Calculated properties

DFT-HSE06 gives a (11-20) slab of ordered AlP0.75As0.25 [P3m1] (7.8 Å slab) a calculated band gap of 2.6 eV.

DFT-r2SCAN gives a neutral Rh vacancy (V_Rh) in Sc2Rh6B [Fm-3m] (36-atom host supercell, chemical potentials taken from the elemental phases) a defect formation energy of 2.2 eV.

HISS gives Hf4TaSe10 [C2/m] a density of states within about 0.4 eV of the Fermi level of 0.204 states/eV per atom.

DFT-HSE06 gives Br substituting for O in CuO [P42/mmc] (1 in 16) (remark: doubtful: a missing or small moment may come from starting with too little spin, or none) a density of states within about 0.4 eV of the Fermi level of 0.310 states/eV per atom.

DFT-HSE06 predicts that the (100) surface of Sr2Cu2CoO2Se2 [I4/mmm] (3.9 Å film) has a density of states within about 0.2 eV of the Fermi level of 0.185 states/eV per atom, a spin polarisation near the Fermi level of -53.10 % and a largest spin moment on one atom of 2.425 μB.

BEEF-vdW gives a (10-10) slab of Sc3IrGa2Al3 (thickness: approx. 12 Å, indexing: ordered cell, substitution: Sn for outermost Ga) a work function of 3.9 eV.

DFT-r2SCAN gives Co replacing Pt (Co_Pt) in L12 CrPt3 (on 1 of 24 sublattice sites) a largest spin moment on one atom of 3.209 μB.

DFT-HSE06 gives Cs2Rb2OAt2 [I4/mmm] an energy of formation of -1.5 eV per atom.

r2SCAN+SOC predicts that Cu replacing Au (Cu_Au) in LaYAuSi3 [Fmmm] (on 1 of 4 sublattice sites) has a density of states within about 0.4 eV of the Fermi level of 0.333 states/eV per atom.

DFT-HSE06 predicts that neutral H in an interstitial position (H_i) in MoNiB2 [P2_1/m] (32-atom host supercell, chemical potentials taken from the elemental phases) (remark: doubtful: it includes the strain energy of another functional's geometry) has a defect formation energy of 1.1 eV.

DFT-HSE06 predicts that Y3Ni2Si2 [Immm] has a density of states within about 0.2 eV of the Fermi level of 0.460 states/eV per atom.

TPSSh predicts that Bi substituting for Sn (site 1 of 2) in Ba4Sn3O10 [I4/mmm] (1 in 6) has a calculated gap between filled and empty levels of 0.000 eV.

DFT-PBEsol gives Ca replacing La (Ca_La) in La4Si3 [I-43d] (12.5% Ca doping) a density of states within about 0.4 eV of the Fermi level of 0.740 states/eV per atom.

WC gives a (100) slab of KAuTe2 [P4/mbm] (12.1 Å slab) an electron affinity of 4.2 eV.

DFT-r2SCAN gives Cd replacing Ag (Cd_Ag) in BaSrPdAg [F-43m] (on 1 of 8 sublattice sites) a lattice constant a of 7.796 Å, a mean distance from the doped site to its 8 nearest neighbours of 3.415 Å and a change in volume per atom of 0.573 %.

DFT-PBEsol gives a (11-20) slab of Ge4C (approximately 7 Å thick, {110} in cubic notation, with silicon replacing the outermost germanium) a mean distance to the nearest neighbour of 2.126 Å, a height between the outermost atoms of 6.417 Å and a distance from a replaced site to the nearest atom of the rest of the film of 2.376 Å.

HSE12s predicts that Na replacing Y (Na_Y) in CaC2-type YC2 (on 1 of 8 sublattice sites) has a density of states within about 0.4 eV of the Fermi level of 0.208 states/eV per atom.

EAM (force field) gives a (100) slab of AgCu2Al [Pmmn] (6.4 Å slab) a surface energy of 1.2 J/m².

r2SCAN+rVV10 gives Al substituting for Zn (site 1 of 3) in Ca2PdZn4Si3 [P-4m2] (1 in 12) a density of states within about 0.4 eV of the Fermi level of 0.276 states/eV per atom.

EAM (force field) predicts that Ag2CuAl2 [R-3m] (remark: without LO-TO splitting) has a top optical phonon of 264 cm⁻¹.

DFT-r2SCAN predicts that a (001) slab of Rh5In6 [Immm] (6.8 Å slab) has a density of states within about 0.2 eV of the Fermi level of 0.447 states/eV per atom.

As measured, PuSb (Fm-3m) has a volume of 30.39 Å³/atom (diffraction). MACE-MPA-0 (machine-learned potential) gives rock-salt PuSb a volume of 31 Å³ per atom.

DFT-HSE06 gives Ni substituting for Cu (site 2 of 2) in kesterite Cu2ZnGeS4 [I-4] (25% Ni) a lattice constant a of 5.389 Å, a lattice constant c of 10.41 Å, a mean distance from the doped site to its 4 nearest neighbours of 2.318 Å and a change in volume per atom of -0.189 %.

When Cu2ZnSiTe4 (I-42m) is measured, the band gap is 1.47 eV (tetragonal). PBE0-1/3 gives stannite Cu2ZnSiTe4 [I-42m] a calculated widest gap near the Fermi level of 2.197 eV and a calculated gap between filled and empty levels of 2.197 eV.